Nb5Se2 in I4/mmm by r2SCAN+rVV10 → E_f -0.5 eV/atom
C40 TaSi2 in P6222 by r²SCAN → E_f -0.5 eV/atom [measured: formation enthalpy = -27.9 kcal/mol (298 K)]
Ca2Si5N8 in Cc by HSE → E_f -1.3 eV/atom
AgAu31S16 in R-3m by B3LYP → E_f -0.3 eV/atom
La3Cu3Zn in Cmcm by r²SCAN → E_f -0.2 eV/atom
Sc4CoAs in Pnma by r²SCAN → E_f -0.6 eV/atom
BaSi in Cmcm, non-spin-polarized by r²SCAN → E_f -0.5 eV/atom [measured: BaSi (Cmcm): formation enthalpy = -100 kJ/mol (give or take 0.03, by Knudsen effusion)]
Ca3MgO4 in Cmmm by r²SCAN → E_f -3.1 eV/atom
LaPt3Zn2 in P6/mmm by r²SCAN → E_f -0.9 eV/atom
Mg4(CN2)N2 in Pnma by r²SCAN → E_f -0.8 eV/atom
CdBeS2 in I-42d by r²SCAN → E_f -1.0 eV/atom
ordered Cd0.2Zn0.8Se in I-4m2 by HSE06+D3 → E_f -0.8 eV/atom